First-principles data

orthorhombic YCoIr4 [#65]
functional: PET-OMat-S (machine-learned potential)
volume: 17 Å³ per atom

monoclinic Fe5Ni6Si [#12]
functional: PBEsol
volume: 11 Å³ per atom

triclinic C16H11IO [#1]
functional: r²SCAN+D3(BJ)
volume: 11 Å³ per atom

tetragonal ordered PbZr0.5Hf0.5O3 [#99]
functional: r2SCAN
volume: 14 Å³ per atom

tetragonal TiRu3 [#139]
functional: TM
volume: 14 Å³ per atom

bcc SF6 [#229], at 8 gigapascals
functional: PET-OMAD-S+D3(BJ) (machine-learned potential)
volume: 11 Å³ per atom
experiment: SF6 (C2/m) at ambient pressure: volume 12.64 Å³/atom (diffraction)

triclinic Ni12AlAgCu2 [#2]
functional: EAM (force field)
volume: 12 Å³ per atom

WAl8 [I4/mmm], +1% biaxial strain in the (001) plane
functional: HSE06
volume: 16 Å³ per atom

hexagonal BI3 [#176], at 4 gigapascals
functional: LDA
volume: 28 Å³ per atom
experiment: BI3 (P63/m) at ambient pressure: volume 38.96 Å³/atom (diffraction)

Hf4AgIn3 [I4/mmm], +3% biaxial strain in the (100) plane
functional: PBEsol
volume: 21 Å³ per atom

trigonal Ti3Co8Al [#156]
functional: MACE-MPA-0 (machine-learned potential)
volume: 12 Å³ per atom

Zr2V4TaMoGe4 [I4mm]
functional: N12
volume: 15 Å³ per atom